Formula & Symmetry & System & Method & Remark & Result & lab value \\
\hline
tetragonal Ca$_3$Pt$_4$Y & I4/mmm, no. 139 & neutral yttrium vacancy, 32-atom cell & r2SCAN meta-GGA & - & density of states within about 0.4 eV of the Fermi level 0.260 states/eV per atom & - \\
Hf3Sn2S2Se8 & P-3m1 & neutral Se vacancy (site 4 of 4), 45-atom cell, from the pure elements & rVV10 & doubtful & formation energy 3.39 eV & - \\
hexagonal O$_3$Y$_2$(10-11) slab & P-3m1, no. 164 & 5.5 Å film & HISS & - & computed smallest direct gap 3.066 eV & bulk O3Y2 (bixbyite, Ia-3): band gap 5.5 eV \\
BaIrNiSi2 & I-4m2 & (100) surface, 6.0 Å film & r2SCAN meta-GGA & - & work function 3.24 eV & - \\
Ag9Cu & C2/m & (100) surface, 9.9 Å film & r2SCAN+D3(BJ)-ATM & doubtful: it includes the strain energy of another functional's geometry & surface energy 1.23 J/m² & - \\
zinc blende AsIn & - & mercury incorporated on the indium sublattice, 1 in 16 & SOGGA & - & computed gap between filled and empty levels 0.000 eV & - \\
tetragonal Mo$_2$O$_6$V(001) slab & P4$_2$/mnm, no. 136 & 12.5 Å film & GGA-PBEsol & - & surface energy 1.54 J/m² & - \\
monoclinic Mg$_3$O$_4$Zn & C2/c, no. 15 & sodium incorporated on the magnesium sublattice (site 2 of 2), 1 in 12 & PET-OMat-S (machine-learned potential) & - & substitution energy 3.45 eV & - \\